compound, symmetry, case, theory, remark, enthalpy of formation [eV per atom], experiment
ScB5N6, "P3m1, No. 156", -, r²SCAN+D3(BJ)-ATM+SOC, -, -0.8, -
As2SiO5, "Cmc21, No. 36", -, PBEsol, doubtful: it includes the strain energy of another functional's geometry, -1.7, -
WMoSTe3, "P3m1, No. 156", -, r²SCAN, doubtful: it includes the strain energy of another functional's geometry, -0.3, -
Ga3AlAs2P2, "Cm, No. 8", -, SevenNet-0 (machine-learned potential), -, -0.4, -
TaSi3C2Ge2, "P3m1, No. 156", -, PET-MAD-S 1.6 (machine-learned potential), -, 0.2, -
ScCu3In2O6, C2/m, -, PBEsol, -, -1.6, -
SnSiO4, "P2, No. 3", -, r²SCAN, -, -2.2, -
InAgTe2, "P-421m, No. 113", -, LDA, -, -0.1, "InAgTe2 (I-42d): formation enthalpy -115 kJ/mol (at 298 K, by electromotive force measurements)"
SnGeSi14, P-42m, -, PBEsol, -, 0.0, -
PtNi3SnSi, "P3m1, No. 156", -, PBEsol, -, -0.4, -
β-SnS, "Cmcm, No. 63", -, rev-vdW-DF2, -, -0.6, "SnS (herzenbergite, Pnma): formation enthalpy -24 kcal/mol"
YInGa2O6, "R3, No. 146", -, SevenNet-l3i5 (machine-learned potential), -, -2.1, -
Fe2Ni3Ag3, "P4mm, No. 99", -, PBEsol, doubtful: it includes the strain energy of another functional's geometry, 0.3, -
CoNi3Si8, Pm-3m, -, PBE, -, -0.4, -
Ga3P2Sb, P3m1, -, PBE, -, -0.3, -
InAl3O6, "Cm, No. 8", -, PBE, -, -2.6, -
Rb2Cs2PCl, "R-3m, No. 166", -, PBE, -, -0.8, -
half-Heusler HfNiPb, -, -, PET-OMat-S (machine-learned potential), -, -0.3, -
SnZnSSe, "R3m, No. 160", -, PBEsol, -, -0.4, -
MnRu3, P4/mmm, -, PBE, doubtful, 0.1, -
TiSiC2, "P3m1, No. 156", -, r²SCAN, -, -0.3, -
MoWSe4, -, sheet, LDA, -, -0.6, -
PtNiAs, P4/nmm, -, PET-OMat-S (machine-learned potential), -, -0.2, -
β-Si3N4, P63/m, -, PBE, doubtful: it includes the strain energy of another functional's geometry, -1.1, "formation enthalpy -828 kJ/mol (powder, 298.15 K, fluorine combustion calorimetry)"